DFT results

Calculations on gallium at the silicon position ($\mathrm{Ga_{Si}}$) in wurtzite SiC (1-in-18 replacement) with GGA-PBEsol yield a length of lattice vector a of 3.085 Å, a unit-cell edge length c of 5.079 Å, an average nearest-neighbor distance at the 4-coordinate dopant site of 1.996 Å and a relative variation of the volume per atom of 1.044 %.
With revTPSS, we obtain for Cd3HgTe4 (P-43m) a V/N of 35.3 Å3/atom.
Calculations on vanadium at the molybdenum position in WMoS$_{4}$ (#187) (x_V = 11.1%) with optB88-vdW yield a calculated widest gap in the density of states around E$_{F}$ of 0.782 eV and a calculated highest occupied to lowest unoccupied eigenvalue gap of 0.000 eV. Experiment gives undoped WMoS4 (alloy, P63/mmc) a band gap of 1.4 eV (photoluminescence at ambient conditions).
With r²SCAN, we obtain for neutral copper at an interstitial site ($\mathrm{Cu_{i}}$) in SnSi$_{5}$Ge$_{5}$C (#6) (24-atom cell, chemical potentials of the pure elements) (remark: doubtful: it includes the strain energy of another functional's geometry) a formation energy of 0.48 eV.
Calculations on a sheet of Ga6SeS5 with HSEsol (remark: doubtful) yield a CBM depth below vacuum of 3.18 eV.
With r²SCAN, we obtain for indium at the zinc position ($\mathrm{In_{Zn}}$) in MgZnSe$_{2}$ (#156) (1-in-9 replacement) (remark: doubtful) a substitution energy of 1.25 eV.
With revPBE, we obtain for the (110) PtNiGeSi surface (#99) (7.1 Å thick) (remark: doubtful: it includes the strain energy of another functional's geometry) a surface formation energy of 0.71 J/m2.
With MACE-MPA-0 (machine-learned potential), we obtain for the (001) surface of RuO2 (P42/mnm) (6.2 Å film) a surface formation energy of 1.60 J/m2.
With LDA, we obtain for Fe$_{3}$Ni$_{2}$ (#166) (remark: doubtful: it includes the strain energy of another functional's geometry) a heat of formation of 0.14 eV per atom.
Calculations on the (11-20) VNbN$_{2}$ surface (#156) (7.8 Å thick) with PET-OMAD-S (machine-learned potential) yield a surface formation energy of 1.46 J/m2.
With MACE-MPA-0 (machine-learned potential), we obtain for WMo$_{3}$C$_{4}$ (#44) a B$_{0}$ of 394 GPa.
With vdW-DF-cx, we obtain for carbon at the nitrogen position ($\mathrm{C_{N}}$) in AlN (doped with 12.5% carbon and biaxially strained by -0.5% in the (0001) plane) (remark: doubtful) a net magnetic moment of the simulation cell (spin only) of 1 Bohr magnetons.
With LDA, we obtain for antimony at the selenium position ($\mathrm{Sb_{Se}}$) (site 2 of 6) in MgCd$_{4}$ZnSe$_{6}$ (#6) (1-in-12 replacement) (remark: doubtful) a net magnetic moment of the simulation cell (spin only) of 0.445 Bohr magnetons and a highest spin magnetic moment among all atomic sites of 0.096 Bohr magnetons.
With GGA-PBEsol, we obtain for the (10-11) surface of Li2SnN2 (P-3m1) (7.5 Å film) a CBM depth below vacuum of 2.13 eV.
Calculations on the (110) surface of HfZrCrN3 (I4mm) (6.7 Å film) with GGA-PBE yield a surface formation energy of 1.22 J/m2.
Calculations on Nb$_{2}$CAs MAX phase (#194) with GGA-PBEsol yield a DOS near E$_{F}$ (about ±0.4 eV) of 0.355 states/eV per atom.